Formula; Symmetry; System; Method; Remark; Result; experiment
CrB-type YGe; Cmcm; -2.4% uniaxial deformation along [100]; PET-OMat-S (machine-learned potential); -; minimum optical phonon frequency ω_min at the Γ point (imaginary modes negative) 100.2 1/cm; -
4H-zinc sulphide; -; +1.2% uniaxial deformation along [11-20]; PET-OMat-S (machine-learned potential); -; mean atomic volume 20 Å3/atom; unstrained ZnS (4-layer polytype, P63mc): volume 19.81 Å³/atom (diffraction)
Ca2 Ir1 Pt3; R-3m; -; DFT-PBEsol; -; theoretical energy band gap 0.0 eV; -
Ir2 Mg3; P-3m1; -; PET-OMat-S (machine-learned potential); without LO-TO splitting; highest Γ-point phonon frequency 331 1/cm; -
L10 NiFe; P4/mmm; +1.5% biaxial strain in the (110) plane; SevenNet-l3i5 (machine-learned potential); -; "energy difference ΔE with respect to the unstrained lattice 2.227 meV atom⁻¹; ⟨σ∥⟩ (tension positive) 2.027 GPa"; -
Ag1 Lu1 Se3 Sr1; Cmcm; -; DFT-PBEsol; -; mean atomic volume 24 Å3/atom; -
Al1 Ga1 Li2 O4; I-4; -; HSEsol; -; mean atomic volume 10 Å3/atom; -
C1 N1 Nb1 Zr1; R3m; -; DFT-r2SCAN; -; formation energy -1.3 eV/atom; -
Ti3Sn; Pm-3m; -0.5% uniaxial strain along [111]; PET-MAD-S 1.6 (machine-learned potential); -; mean atomic volume 18 Å3/atom; -
N2 Zr3; R-3m; +2.4% uniaxial deformation along [1-100], cell otherwise fixed; DFT-PBEsol; -; "N(E) within ~0.2 eV of EF 0.582 states/eV per atom; energy difference ΔE with respect to the unstrained lattice 8.731 meV atom⁻¹; σ (uniaxial, tension positive) 8.019 GPa"; -
ordered AlP0.5As0.5; R3m; -; RS-DDH; -; theoretical minimum vertical band gap 2.946 eV; -
C4 Co1 Hg1 N4 S1 Se3; P1; fixed CdHgC4N4Se3S cell; r2SCANh; -; total magnetic moment per atom 0.2 μB/atom; -